Simulation summary

According to HSE06, of the electrons alone, at long wavelengths, TiO2 (titanium dioxide) (space group Pbcn) has a refractive index of 2.445 and a birefringence of 0.114. Experiment gives TiO2 (anatase, I41/amd) a refractive index of 2.554 (at 589 nm). Experiment gives TiO2 (rutile, P42/mnm) a size of the birefringence of 0.287 (at 589 nm).
At the HSEsol, of the electrons alone, at long wavelengths level, MoO3 (space group P63) shows a refractive index of 2.276 and a birefringence of 0.112. Experiment gives MoO3 (Pnma) a refractive index of 2.3.
At the r2SCAN, of the electrons alone, at long wavelengths level, monoclinic WO3 (space group P21/c) shows a refractive index of 2.308 and a birefringence of 0.318. Experimentally, WO3 (P21/c) has a refractive index of 2.3 and a size of the birefringence of 0.42 (single crystal, 298 K, maximum birefringence, modified Chaulnes method).
At the PBE0, of the electrons alone, at long wavelengths level, LuBO3 (lutetium borate) (space group P6_3/m) shows a refractive index of 1.733 and a birefringence of 0.001.
According to PBE0, of the electrons alone, at long wavelengths, Ba7SrCaSi12O15(CN2)6N8 (space group P1) has a refractive index of 1.731 and a birefringence of 0.162.
According to HSE06, on the structure from r2SCAN+U, of the electrons alone, at long wavelengths, VSbO3 (space group Pnma) has a refractive index of 2.521 and a birefringence of 0.066.
According to PBEsol, of the electrons alone, at long wavelengths, NaNbO3 (space group Pc) has a refractive index of 2.339 and a birefringence of 0.071.
According to HSE06, on the structure from r2SCAN, of the electrons alone, at long wavelengths, NiV2O6 (space group P21/c) has a refractive index of 2.459 and a birefringence of 0.392.
According to HSE06, on the structure from r2SCAN, of the electrons alone, at long wavelengths, Gd9Ti6NbO28 (space group Pm) has a refractive index of 2.176 and a birefringence of 0.053.
According to HSE06, on the structure from r2SCAN+U, of the electrons alone, at long wavelengths, CuMgTiO4 (space group Imma) has a refractive index of 2.045 and a birefringence of 0.217.
At the r2SCAN+U, of the electrons alone, at long wavelengths level, TiV2O7 (space group Cc) shows a refractive index of 2.194 and a birefringence of 0.011.
At the HSE06, on the structure from r2SCAN+U+rVV10, of the electrons alone, at long wavelengths level, CuBeF4 (space group P2_1/c) shows a refractive index of 1.448 and a birefringence of 0.031.
At the HSE06, on the structure from r2SCAN+U, of the electrons alone, at long wavelengths level, MnV5O12 (space group Pm) shows a refractive index of 2.830 and a birefringence of 0.105.
At the HSE06, of the electrons alone, at long wavelengths level, Ge2B2As4O13 (space group Pba2) shows a refractive index of 1.596 and a birefringence of 0.131.
At the HSEsol, of the electrons alone, at long wavelengths level, SnTa2MoSe3S3 (space group P6_3) shows a refractive index of 3.528 and a birefringence of 0.596.
According to HSE06, on the structure from r2SCAN+U, of the electrons alone, at long wavelengths, Na6Fe3(PO4)4 (space group I-43d) has a refractive index of 1.560 and a birefringence of 0.000.
At the r2SCAN, of the electrons alone, at long wavelengths level, RhVO4 (rhodium vanadate) (space group I4_1md) shows a refractive index of 3.947 and a birefringence of 0.242.
According to r2SCAN, of the electrons alone, at long wavelengths, HfO2 (hafnia) (space group C2/m) has a refractive index of 2.046 and a birefringence of 0.194. When HfO2 (phase not stated) is measured, the refractive index is 1.95 (infrared).
At the r2SCANh, of the electrons alone, at long wavelengths level, YAu8Sc7S16 (space group Pm) shows a refractive index of 2.760 and a birefringence of 0.377.
According to r2SCANh, of the electrons alone, at long wavelengths, LaAg2Ti2NbO9 (space group Fmmm) has a refractive index of 2.442 and a birefringence of 0.019.
According to r2SCAN, of the electrons alone, at long wavelengths, Si29C31 (space group Cm) has a refractive index of 2.582 and a birefringence of 0.037.
At the PBE0, of the electrons alone, at long wavelengths level, TlEr2W2O8(AsO4) (space group C2/c) shows a refractive index of 1.667 and a birefringence of 0.011.
According to HSE06, on the structure from r2SCAN+rVV10, of the electrons alone, at long wavelengths, La4O4(O2)3 (space group C2/m) has a refractive index of 2.152 and a birefringence of 0.668.
At the r2SCANh, of the electrons alone, at long wavelengths level, Mg3CdZn4Si6As12S2 (space group P1) shows a refractive index of 2.914 and a birefringence of 0.053.
At the HSE06, of the electrons alone, at long wavelengths level, CsTl4Al5Ge5O20 (space group P-4) shows a refractive index of 1.632 and a birefringence of 0.034.
At the HSE06, on the structure from r2SCAN+U, of the electrons alone, at long wavelengths level, NbMoO4 (space group I4_1md) shows a refractive index of 2.631 and a birefringence of 0.117.
According to r2SCANh, of the electrons alone, at long wavelengths, Cs2RbHf3Ge3SbO16 (space group Cm) has a refractive index of 1.574 and a birefringence of 0.015.
At the PBEsol+U, of the electrons alone, at long wavelengths level, Mn5Ti3GeO18 (space group Cm) shows a refractive index of 2.779 and a birefringence of 0.584.
At the PBEsol, of the electrons alone, at long wavelengths level, TlInS2-II (space group R-3m) shows a refractive index of 3.305 and a birefringence of 0.546. When TlInS2 (C2/c) is measured, the refractive index is 2.7 (at 700 nm, in the basal plane, 300 K, reflection and transmission).